First-principles data

Formula	Symmetry	System	Theory	Remark	Result	experiment
rhodium metal	-	(110)-oriented film, ~8 Å thick	PBEsol	-	a 2.672 Å; lattice parameter b 3.779 Å; mean distance to the closest neighbouring atom 2.576 Å; thickness t measured between outermost atomic centres 6.472 Å	-
zinc tin nitride	P-6m2	(11-20) face, 7.3 Å thick layer	PBE	-	DOS near E_F (about ±0.2 eV) 0.246 states/eV per atom	-
matlockite-type bismuth oxide iodide	-	-	PBE+D3(BJ)	-	a 4.000 Å; c lattice constant 9.110 Å; crystallographic density D_x 8.019 g/cm3; mean distance to the closest neighbouring atom 2.690 Å; average spacing between adjacent layers 9.110 Å	a = 3.99, c = 9.14 Å (PbFCl type), density 7.92 g/cm³
NbSi4C5	Cm	B at the C position (B_{C}) (next to 4 Si), on 1 of 25 sublattice sites	PBEsol	-	DOS near E_F (about ±0.4 eV) 0.205 states/eV per atom	-
In2GaAlSb4	P3m1	Zn at the In position (Zn_{In}) (site 1 of 2), -2.4% biaxial strain in the (0001) plane (indexed on the ordered cell), 1 in 8	r2SCAN	-	ΔE_sub 0.02 eV	-
D022 zirconium trialuminide	-	Cd at the Al position (Cd_{Al}) (site 2 of 2), on 1 of 27 sublattice sites	PBEsol	-	DOS near E_F (about ±0.4 eV) 0.397 states/eV per atom	-
theta-Al2Cu	I4/mcm	(101) face, 3.8 Å thick layer	PBE	-	mean distance to the closest neighbouring atom 2.491 Å; film thickness measured between the outermost atomic centers 2.313 Å; shortest interatomic contact 2.470 Å	-
Al3InAsSb3	Pm	-	PBEsol	-	B_0 54 GPa	-
ditungsten boride	I4/mcm	neutral W vacancy (V_{W}), -2% biaxial strain in the (001) plane, 24-atom supercell	WC	-	DOS near E_F (about ±0.4 eV) 0.473 states/eV per atom	-
CoAl3	R-3m	(11-20) face, 4.2 Å thick layer	PET-OMat-S (machine-learned potential)	-	surface energy per unit area 1.37 J/m^2	-
Sn3PbSe4	-	sheet	HSE06	doubtful: it includes the strain energy of another functional's geometry	mixing energy relative to isostructural SnSe and PbSe sheets 2.283 meV/atom	-
magnesium germanium arsenide	I-42d	(110) face, 10.6 Å thick layer	LDA	-	calculated band gap 0.86 eV	-
Ag2CoSn	P4/nmm	(100) face, 6.1 Å thick layer	PET-OMat-S (machine-learned potential)	-	surface energy per unit area 0.91 J/m^2	-
NbSnPtSe4S2	-	2D slab	LDA	doubtful: it includes the strain energy of another functional's geometry	formation energy from the elements -0.47 eV atom⁻¹	-
lutetia	P-3m1	(0001) face, 11.3 Å thick layer	HSE06@PBE	-	calculated band gap 5.82 eV	bulk Lu2O3 (cubic, Ia-3): band gap 5.8 eV
wurtzite AlAs	P63mc	(11-20) surface, 8.0 Å film	WC	-	ionization energy 5.47 eV	AlAs (F-43m): ionisation energy 6 eV
γ-alane	-	-	PBEsol	-	a 5.412 Å; lattice parameter b 7.331 Å; c lattice constant 5.735 Å	a = 5.381, b = 7.356, c = 5.775 Å (synchrotron X-ray powder diffraction, on the paper's own axes)
Al3N2As	P3m1	-	PBEsol	-	a 3.288 Å; c lattice constant 8.742 Å; crystallographic density D_x 3.729 g/cm3; mean distance to the closest neighbouring atom 1.991 Å; shortest interatomic contact 1.890 Å	-
GeO2	Pa-3	(001) surface, 9.5 Å film	PBE	-	mean distance to the closest neighbouring atom 1.816 Å; film thickness measured between the outermost atomic centers 9.195 Å; shortest interatomic contact 1.736 Å	-
nickel disilicide	Fm-3m	(111) face, 18.9 Å thick layer	LDA	-	work function φ 4.74 eV	NiSi2 (Fm-3m): work function 5.03 eV
MgZn2Cd3O6	C2	-	PBEsol	-	formation energy from the elements -1.43 eV atom⁻¹	-
InGaTe5	I-4	-	PBEsol	-	orientationally averaged effective hole mass (harmonic average) 0.287 mₑ; modulus of rigidity (Hill average) 17.05 GPa; modulus of elasticity (Hill average) 40.25 GPa; highest Γ-point phonon frequency of the simulation cell 207.8 cm⁻¹; enthalpy of mixing ΔH_mix from the I4/m end members Ga2Te5 and In2Te5 4.806 meV/atom; Poisson's ratio from the Hill-averaged bulk and shear moduli 0.180	-
ordered Cd0.5Zn0.5S	P3m1	(11-20) face, 3.9 Å thick layer	PBEsol+D3(BJ)	-	ionization energy 6.41 eV	-
Ga4TeSe3	P2/m	sheet, 1 layer	PBE+D3(BJ)	-	cleaving energy 0.30 J/m^2	-
zirconium mononitride	P63/mmc	neutral Zr vacancy (V_{Zr}), in the nitrogen-rich limit, using a cell of 36 atoms	PET-OMat-S (machine-learned potential)	-	E_form 0.46 eV	-
rock-salt cadmium selenide	-	(001) face, 11.3 Å thick layer	AM05	doubtful: it includes the strain energy of another functional's geometry	surface energy per unit area 0.29 J/m^2	-
RuNiAl2	P4/mmm	(110) face, 6.3 Å thick layer	r2SCAN	-	surface energy per unit area 2.13 J/m^2	-
HfTi2C3	P-3m1	W at the Ti position (W_{Ti}), with 12.5% tungsten	r2SCAN	-	a 3.141 Å; c lattice constant 7.671 Å; ⟨d⟩ from the doped site to its 6 NNs 2.178 Å; ΔV/V (per-atom volumes) -0.260 %	-
CdHg2Te3	Imm2	(010) face, 6.9 Å thick layer	r2SCAN	-	ionization energy 5.29 eV	-
ZnSO4	I-4	-	PBE	-	V/N 15.9 Å3/atom	ZnSO4 (Pnma): volume 11.48 Å³/atom (diffraction)
silicon carbide	Imm2	-	r2SCAN	-	calculated width of the largest electronic gap close to E_F 0.618 eV; calculated highest occupied to lowest unoccupied eigenvalue gap 0.618 eV	SiC (hexagonal, P63mc): band gap 2.86 eV (single crystal, 300 K, indirect, optical absorption)
InPbTe2	P4/mmm	(110) face, 6.3 Å thick layer	LDA	doubtful: it includes the strain energy of another functional's geometry	surface energy per unit area 0.28 J/m^2	-